Computed values

Within r2SCAN, a neutral niobium vacancy (12-fold site) in tetragonal Nb3 Ru4 V1 (space group No. 123) (32-atom supercell) is found to have a mean radial displacement of the defect's first coordination shell (positive outward) of -0.013 angstrom and a largest displacement magnitude among host-lattice atoms of 0.155 angstrom.
the (010) orthorhombic Co1 Ga2 surface (space group No. 70) (6.5 Å thick film) was studied in AM05, where its work function equals 4.38 eV.
the (112̄0) trigonal Ac1 Bi2 K1 Li2 surface (space group No. 164) (9.8 Å thick film) was studied in PBEsol, where its surface energy γ equals 0.58 J/m^2.
monoclinic In2 Po5 (space group No. 12) was studied in rVV10, where its lowest zone-centre optic mode frequency (negative when imaginary) equals 25.48 1/cm.
orthorhombic magnesium metastannate (space group No. 63) was studied in HSE06, where its E_f equals -2.02 eV atom⁻¹.
An antimony atom occupying a nitrogen lattice site (site 6 of 8) in orthorhombic N2 Sc1 Y1 (space group No. 25) (1 out of 16) was studied in DD-r2SCANH, where its calculated widest gap in the density of states around EF equals 0.621 eV and its calculated highest occupied to lowest unoccupied eigenvalue gap equals 0.621 eV.
orthorhombic O8 Ti3 W1 (space group No. 71) was studied in PBEsol (remark: doubtful), where its volume per atom equals 10.6 Å³ per atom.
Within PBEsol, a germanium atom occupying an aluminum lattice site in tetragonal Al1 Au1 Ta2 (space group No. 123) (1 out of 8) is found to have a substitutional energy of 0.31 eV.
Within rVV10, gamma′-GaSe (space group R-3m) (remark: doubtful: it relaxed to a cell whose proportions differ from the given one's by over 8%) is found to have a bulk modulus B0 of 31 GPa. When GaSe (P-6m2) is measured, the bulk modulus is 35.5 GPa (synchrotron X-ray diffraction in a diamond anvil cell).
SrPd6Sb4 (space group P-6m2) was studied in r2SCAN, where its density of states N(E) averaged over approximately EF ± 0.4 eV equals 0.424 states/eV per atom.
monoclinic As1 O1 Y1 (space group No. 8) was studied in TM, where its density of states N(E) averaged over approximately EF ± 0.4 eV equals 0.141 states/eV per atom.
Within r2SCAN, a neutral Cu-on-Pd antisite in ZrTiPd2Cu2Al2 (space group P-4m2) (32-atom cell) is found to have a mean radial displacement of the defect's first coordination shell (positive outward) of -0.014 angstrom and a largest displacement magnitude among host-lattice atoms of 0.051 angstrom.
Within HSE06, the (010) monoclinic Al2 As1 Ga1 Sb2 surface (space group No. 8) (6.4 Å thick film) is found to have a mean NN distance of 2.520 angstrom, a z_max − z_min of the slab's atomic positions of 4.830 angstrom and a shortest interatomic distance d_min of 2.423 angstrom.
Within r2SCAN+D3(BJ)-ATM, a cesium atom occupying a barium lattice site in cubic barium disilicide (space group No. 212) (1 out of 16) (remark: doubtful) is found to have a substitutional energy of 2.25 eV.
Within r2SCAN-L, tetragonal Ge1 In3 (space group No. 139) (remark: doubtful: the cell and its end members may not have kept one structure) is found to have a mixing energy relative to In and Ge in the I4/mmm structure of 3.357 meV atom⁻¹.
Within SevenNet-0 (machine-learned potential), Ga substituting for B in beta-WB (space group Cmcm) (1 in 14) is found to have a substitutional energy of 1.73 eV.